Simulation summary

| compound | symmetry | case | measured | method | remark | calculated smallest direct gap [eV] |
|---|---|---|---|---|---|---|
| Cu2GaAlO4 | P-3m1 | - | - | GW (G0W0@PBE) | - | 3.252 |
| BaSrHfSnO6 | Pmmm | -0.8% uniaxial strain along [010] | - | DFT (PBEsol) | - | 3.575 |
| Zn2SnGeO6 | R3 | +2.4% biaxial strain in the (0001) plane, other dimensions held | - | GLLB-SC | - | 3.762 |
| Na2CO3 | C2/m | +2.4% biaxial strain in the (001) plane, other dimensions held | - | PBE0@PBE | - | 6.288 |
| ordered Ge0.5Si0.5O2 | #5 | biaxially strained by +4.5% in the (001) plane | - | HSE06@PBE | - | 6.017 |
| ordered W0.5Mo0.5S1.5Se0.5 | #156 | - | - | GW (G0W0@LDA) | doubtful | 2.045 |
| half-Heusler HfPtSn | - | in the TiPtSn lattice | - | GW (G0W0@PBE) | - | 2.513 |
| PbSn3O4 | - | 2D slab, uniaxial strain of +2.4% parallel to the shortest primitive vector, no Poisson relaxation | - | DFT-LDA | - | 2.634 |
| Al2PAs | R3m | -2.4% biaxial strain in the (0001) plane | - | GW (G0W0@PBE) | - | 2.864 |
| SiO2 | P6222 | -2.25% uniaxial strain along [0001] | unstrained SiO2 (P42/mnm): optical gap = 8.75 eV (single crystal, 290 K, optical absorption threshold) | r2SCAN meta-GGA | - | 6.370 |
| ZnPbO2 | P4mm | - | - | DFT-LDA | - | 1.602 |
| Ca2PH | #187 | under 6 GPa | - | r2SCAN meta-GGA | - | 2.061 |
| NaMgAs | P4/nmm | +0.75% uniaxial strain along [001] | - | HSE06@PBE | - | 1.611 |
| ScInO3 | #194 | - | - | DFT-LDA | - | 2.500 |
| lanthanum dititanate | #36 | +3.6% [010]/[100] shear strain | unstrained La2Ti2O7 (monoclinic perovskite, P21): band gap = 3.8 eV | HSE06 hybrid DFT | - | 4.576 |
| ordered In0.75Al0.25Sb0.5P0.5 | #38 | in the In3AlAs2P2 lattice | - | r2SCAN meta-GGA | - | 0.584 |
| ditantalum pentoxide | #65 | biaxially strained by +2% in the (100) plane | unstrained Ta2O5 (Amm2): band gap = 4.0 eV (powder, diffuse reflectance) | GW (G0W0@PBE) | - | 3.868 |
| Ga2AlAsSb2 | #156 | - | - | r2SCAN meta-GGA | - | 0.617 |
| ordered W0.5Mo0.5Se2 | #187 | - | W0.5Mo0.5Se2 (alloy, P63/mmc): smallest direct gap = 1.56 eV (optical absorption at room temperature) | HSE06 hybrid DFT | - | 1.770 |
| cubic perovskite rubidium lead trichloride | #221 | under 1 GPa | - | HSE06@PBE | - | 2.424 |
| aluminium trichloride | - | 2D slab | - | r2SCAN meta-GGA | - | 6.363 |
| sellaite (magnesium difluoride) | - | under 5 GPa | MgF2 (P42/mnm) at ambient pressure: optical gap = 11.8 eV (single crystal) | r2SCAN meta-GGA | - | 8.405 |
| TlBiSeTe | R3m | - | - | DFT (PBEsol) | - | 0.185 |
| alpha-NaS | P-62m | at 2 GPa | - | DFT (PBEsol) | - | 1.640 |